Within rev-vdW-DF2, CaSrP₂Te₃Se₃ [P1] is found to have an average volume per atom of 30.7 A^3/atom.
Within DFT-PBEsol, K2AuGaF6 [C2/m] (remark: doubtful) is found to have a conduction-band effective mass of 0.93 m0.
Ni₃Sn₄ [P3̄m1] was studied in DFT-PBEsol, where its average volume per atom equals 18.5 A^3/atom. In the lab, Ni3Sn4 (C2/m) shows a volume of 17.86 Å³/atom (diffraction).
Mg2ZnCdO4 [P-1] was studied in LDA (VWN) (remark: doubtful: it includes the strain energy of another functional's geometry), where its energy relative to the ordered C2/m structure equals 0.087 meV per atom.
Within r2SCAN+rVV10, MnNi₆Ga [P6̄m2] is found to have an average volume per atom of 11.1 A^3/atom.
Within DFT-PBEsol, Cu₂Al [Immm] is found to have a mean nearest-neighbour distance of 2.524 angstrom, a lattice parameter a of 2.891 angstrom, a b-axis length of 3.157 angstrom, a unit cell dimension c of 8.065 angstrom and a ⟨d⟩ from the Cu site to its 12 NNs of 2.614 angstrom.
Within PBEsol+DMFT, TaCoSi [Cmcm] is found to have a theoretical bandgap energy of 0.00 eV.
Within hybrid DFT (HSE06), MnBPb [P2₁/m] (spins up-up-down-down) is found to have a magnetic moment of 0.00 μB per atom.
Zr₂CdAl [P4/mmm] was studied in DFT-PBEsol, where its D(E) averaged from about 0.2 eV below to about 0.2 eV above EF equals 0.704 states/eV per atom, its average Fermi velocity equals 3.753 10⁵ m/s, its Voigt–Reuss–Hill shear modulus equals 44.40 GPa, its polycrystalline Young's modulus (Hill) equals 116.4 GPa, its C11 equals 137.7 GPa and its C12 equals 88.84 GPa.
TiTeSe2 [Pm] was studied in rev-vdW-DF2 (remark: doubtful: the average over energy may be far from the value at the Fermi level itself, and can even change the other way), where its D(E) averaged from about 0.2 eV below to about 0.2 eV above EF equals 0.240 states/eV per atom.
Within EAM (force field), FeCo₃ [P6₃/mmc] is found to have a compression modulus of 171 GPa.
Ru₈Ga [I4/mmm] was studied in DFT-PBEsol, where its compression modulus equals 296 GPa.